First-principles data

DFT-r2SCAN predicts that Hf9W4As [P63/mmc, hexagonal] has an enthalpy of formation of -0.28 eV per atom.
DFT-r2SCAN predicts that the (100) face of Rb6MgCl8 [Fm-3m, cubic] has a surface energy per unit area of 0.13 J/m².
DFT-r2SCAN gives Nb2Ni3Se8 [Pbam, orthorhombic] an enthalpy of formation of -0.70 eV per atom.
DFT-r2SCAN predicts that Li2PbGeO4 [I-42m] has an enthalpy of formation of -1.88 eV per atom.
DFT-r2SCAN gives Hg2GeSe4 [I-4, tetragonal] a volumetric mass density of 6.89 g cm⁻³, an energy relative to competing phases of -9 meV per atom and a crystal binding energy relative to isolated atoms of 2.42 eV per atom. Measurements on it find a density of 7.231 g/cm³ (low-temperature tetragonal, calculated from lattice parameters, X-ray).
DFT-r2SCAN predicts that Sc5Si2Te2 [Cmcm, orthorhombic] has a mean atomic volume of 22.5 A^3/atom.
DFT-r2SCAN gives the (101) face of Sr2Si5N8 [Pmn21, orthorhombic] (remark: may be polar) a surface energy per unit area of 2.00 J/m².
DFT-r2SCAN gives SrCa2Ir [Cmcm, orthorhombic] a K_0 of 28 GPa.
Meep, on r2SCAN predicts that Ca3Ru4Ge4 [I-43m, cubic] has a wire-grid PER at 365 nm of 24.6 dB and a wire-grid polarizer transmittance at 365 nm of 65 %.
DFT-HSE06 predicts that GaVO4 [I-4, tetragonal] has a calculated direct band gap of 5.10 eV and a calculated band gap with SOC of 4.93 eV.
r2SCAN+rVV10, for the best-conducting or the mean polarisation predicts that Y3MgAl2 [P-3m1, trigonal] (remark: above a zero of ε1 at 0.68 eV that is too damped to count) has an energy of the first plasmon for the polarisation of highest conductivity or averaged over polarisations of 12.93 eV.
phonons alone in r2SCAN, at 300 K gives Rh8Zn5B4 [Cmmm, orthorhombic] a r2SCAN electron mean free path at 300 K, including any spin-orbit correction of 14.8 nm and a phonon-limited electrical resistivity at 300 K (r2SCAN, including any spin-orbit correction) of 14.02 μΩ·cm.
phonons alone in r2SCAN, at 300 K gives Sc8ZrN6 [R-3, rhombohedral] an electron mean free path λ at 300 K (r2SCAN) of 8.7 nm.
DFT-r2SCAN predicts that the (100) surface of YGaN2 [Pmc21] has a surface energy per unit area of 1.23 J/m².
r2SCANh gives CaGa2S4 [Fddd, orthorhombic] (remark: without LO-TO splitting) a highest optical phonon frequency at Γ of 418 cm-1.
DFT-r2SCAN gives Mn2Mo3O8 [P63mc, hexagonal] a maximum local moment m_max of 4.07 μ_B, a magnetisation μ_0M of 0.00 T and an energy gain of the FM state over the most stable alternative spin configuration of -20 meV per magnetic atom. As measured, it has an ordered moment of 4.2 μB (for Mn, with the two Mn sites' moments constrained to be equal, at 2 K, by neutron diffraction, on a powder).
DFT-r2SCAN predicts that the (110) surface of MgCdSe2 [Pna21] has a surface energy per unit area of 0.41 J/m².
DFT-r2SCAN predicts that the (10-12) surface of Ti2Mn4Al3 [P-3m1] has a surface energy per unit area of 1.90 J/m².
DFT-r2SCAN gives chalcopyrite ZnGeAs2 a volumetric mass density of 5.30 g cm⁻³, an energy relative to competing phases of -61 meV per atom and a crystal binding energy relative to isolated atoms of 3.00 eV per atom. Experimentally, it has a density of 5.325 g/cm³ (chalcopyrite, 298 K, X-ray).
Meep, on r2SCAN predicts that Mn8H5 [P-3m1, trigonal] has a wire-grid PER at 365 nm of 23.8 dB and a wire-grid polarizer transmittance at 365 nm of 65 %.
Meep, on r2SCAN predicts that Mn3Pd7 [C2/m, monoclinic] has a wire-grid PER at 365 nm of 29.1 dB and a wire-grid polarizer transmittance at 365 nm of 68 %.
DFT-r2SCAN predicts that Ho2Pt8B [Amm2] has a mean atomic volume of 16.1 A^3/atom.
HSE06, with r2SCAN's spin-orbit correction predicts that SnSi7 [P-43m, cubic] (wavelength: 580, thickness: 600, diameter: 10, bias: 0.5, gap: HSE06, bands: semilocal) has a calculated energy gap of the photodiode's absorbing layer of 0.66 eV.
Boltzmann equation in r2SCAN gives Ag2Ga2SeS3 [C2] a r2SCAN BTE coherent share of κ_lat at 300 K of 15.00 %, a ratio of maximum to minimum directional lattice thermal conductivity at 300 K from the Boltzmann transport equation with the r2SCAN functional of 1.22, a worst-direction phonon thermal conductivity k_ph at 300 K (Boltzmann transport, r2SCAN) of 0.71 W/m·K, an average frequency-normalised phonon linewidth at 300 K (Boltzmann transport, r2SCAN) of 4.00 % and an average κ_L at 300 K (BTE, r2SCAN) of 0.79 W/m·K.
r2SCAN+rVV10 gives the (201) surface of Ag3Pb2Cl7 [Cmc21] (remark: perhaps lowered by a distortion) a surface energy per unit area of 0.35 J/m².
the bands' velocities (r2SCAN, with PBEsol's spin-orbit correction) predicts that Hf3AlC2 MAX phase [P63/mmc] has an unscreened plasma frequency ω_p from the r²SCAN functional of 3.56 eV.
r2SCAN+rVV10 gives MgAl2Ge2O8 [P-1, triclinic] a highest AO figure of merit for longitudinal acoustic waves of 0.78 10⁻¹⁵ s³/kg, a maximum Brillouin figure of merit n⁷p²/(ρv) of 34.4 10⁻⁹ m² s/kg, a dn_avg/dP of 2.24 10⁻³ per GPa and a stress-optical constant C_max of 5.37 per TPa.
r2SCAN+rVV10 predicts that AuCu3-type ScIn3 [Pm-3m, cubic] has a mean atomic volume of 22.3 A^3/atom. In experiments on it, the volume is 22.18 Å³/atom (diffraction).
DFT-r2SCAN gives BaPdGa6 [P4/mmm, tetragonal] a shear elastic modulus of 34 GPa and a Young modulus of 87 GPa.
DFT-r2SCAN gives Ca4RuO6 [R-3c, rhombohedral] a magnetic moment per atom of 0.00 μ_B/atom.
DFT-HSE06 gives LaWBO6 [P21, monoclinic] a κ_L along a at 300 K (HSE06, BTE) of 1.74 W/m·K, a lattice thermal conductivity along the b axis at 300 K from the Boltzmann transport equation with HSE06 of 4.16 W/m·K, a c-axis lattice thermal conductivity at 300 K from the Boltzmann transport equation with HSE06 of 1.45 W/m·K, a Λ_50 at 300 K (phonon BTE, HSE06) of 3.8 nm, a HSE06-BTE average κ_lat at 300 K with no isotope scattering of 2.50 W/m·K and a 4-phonon scattering normalised by total scattering for heat-transporting modes at 300 K (phonon Boltzmann equation, HSE06 hybrid DFT) of 10.1 %.
DFT-r2SCAN predicts that Ti2GeH [P63/mmc, hexagonal] (remark: the magnetic order is undecided) has a magnetic moment per atom of 0.23 μ_B/atom.